Simulation summary

At the r2SCAN+rVV10 level, rhombohedral Se14 Ta10 Te5 [R3, rhombohedral] shows a volume of 23.0 Å³ per atom.
According to r2SCAN+U, CaMnGeO4 [Pnma] has a volume of 12.7 Å³ per atom.
According to DFT (r2SCAN), hexagonal Ac1 Be1 Ge1 [P6_3/mmc, hexagonal] has a volume of 22.9 Å³ per atom.
According to DFT (r2SCAN), Hf2Ta2C3N [P4/mmm] has a volume of 11.5 Å³ per atom.
According to DFT (r2SCAN), monoclinic C1 Hf4 O10 [P2_1, monoclinic] has a volume of 11.6 Å³ per atom.
At the hybrid DFT (HSE06) level, tetragonal Be4 Mg1 N4 Sr1 [P4/mcc, tetragonal] shows a volume of 12.3 Å³ per atom.
At the DFT (r2SCAN) level, perovskite BaHfS3 shows a volume of 24.6 Å³ per atom.
According to DFT (r2SCAN), monoclinic Co1 Ni3 Te8 [P2/m, monoclinic] has a volume of 23.1 Å³ per atom.
At the r2SCAN+rVV10 level, tetragonal Cu2 Li1 S4 Ta1 [P-42m, tetragonal] shows a volume of 22.1 Å³ per atom.
According to DFT (r2SCAN), Li2MoO4 [Fd-3m] has a volume of 10.6 Å³ per atom. Experimentally, Li2MoO4 (R-3) has a volume of 13.49 Å³/atom (150 K, diffraction).
At the DFT (r2SCAN) level, rhombohedral Co1 Pt3 [R-3m, rhombohedral] shows a volume of 14.4 Å³ per atom. Measurements on Co1 Pt3 (Pm-3m) find a volume of 14.06 Å³/atom (diffraction).
At the HSE06+D3 level, rhombohedral Bi1 F6 In1 [R-3, rhombohedral] shows a volume of 16.7 Å³ per atom.
At the DFT (r2SCAN) level, tetragonal As2 Rh2 Tl1 [I4/mmm, tetragonal] shows a volume of 21.4 Å³ per atom.
According to DFT (r2SCAN), cubic Al2 Hf2 O7 [Fd-3m, cubic] has a volume of 9.9 Å³ per atom.
At the DFT (r2SCAN) level, CoTe3 [Im-3] shows a volume of 26.7 Å³ per atom.
At the r2SCAN+rVV10 level, SrAu2F8 [I-4] shows a volume of 14.6 Å³ per atom.
At the DFT (r2SCAN) level, hexagonal N4 Na1 Ta1 W2 [P6_3/mmc, hexagonal] shows a volume of 10.6 Å³ per atom.
According to DFT (r2SCAN), triclinic Ba1 Cs5 K3 O9 Ti2 [P-1, triclinic] has a volume of 22.9 Å³ per atom.
According to DFT (r2SCAN), tetragonal As1 Zr3 [P4_2/n, tetragonal] (ISPIN = 1) has a volume of 20.8 Å³ per atom.
According to DFT (r2SCAN), D019 Co3Pt [P63/mmc] has a volume of 12.0 Å³ per atom.
At the r2SCAN+rVV10 level, RbK2NaMg6Sn2O12 [C2/m] shows a volume of 11.7 Å³ per atom.
At the r2SCAN+rVV10 level, CdCN2 [R-3m] shows a volume of 13.0 Å³ per atom. When CdCN2 (R-3m) is measured, the volume is 13.10 Å³/atom (diffraction).
At the DFT (r2SCAN) level, orthorhombic Co3 Pd4 Rh2 [Cmcm, orthorhombic] shows a volume of 13.6 Å³ per atom.
According to r2SCAN+rVV10, orthorhombic Be2 Po1 Te1 [Pmc2_1, orthorhombic] has a volume of 23.6 Å³ per atom.